DFT results

Q: What does DFT-r2SCAN give for cubic Co2VGe (cobalt vanadium germanide) (space group Fm-3m, #225)?
A: The E_f is -0.24 eV per atom.

Q: What does DFT-r2SCAN give for LuPtP (space group P-6m2)?
A: The E_f is -1.42 eV per atom.

Task: estimate the DFT-r2SCAN result for monoclinic ordered Sr0.5Ca0.5Al2O4 (space group P2_1, #4).
Answer: E_f -3.31 eV per atom

In the lab, Ti6Ge5 (Ibam) shows a formation enthalpy of -772 kJ/mol (give or take 0.052, by the third law with an estimated entropy, at 298 K, by Knudsen effusion mass spectrometry).
Task: estimate the DFT-r2SCAN result for Ti6Ge5 (space group Ibam).
Answer: E_f -0.71 eV per atom

Q: What does DFT-r2SCAN give for PbZr2O2 (space group I4/mmm)?
A: The E_f is -2.29 eV per atom.

Task: estimate the DFT-r2SCAN result for tetragonal Cd2AsBr (space group I-42d, #122).
Answer: E_f -0.49 eV per atom

Q: What does DFT-HSE06 give for tetragonal SrCa2Ti2O7 (strontium calcium titanium oxide) (space group I4/mmm, #139)?
A: The E_f is -3.21 eV per atom.

In experiments on Na2HfCl6 (phase not stated), the formation enthalpy is -1857 kJ/mol (298 K).
Q: What does HSE06+D3 give for rhombohedral Na2HfCl6 (sodium hafnium chloride) (space group R-3, #148)?
A: The E_f is -2.10 eV per atom.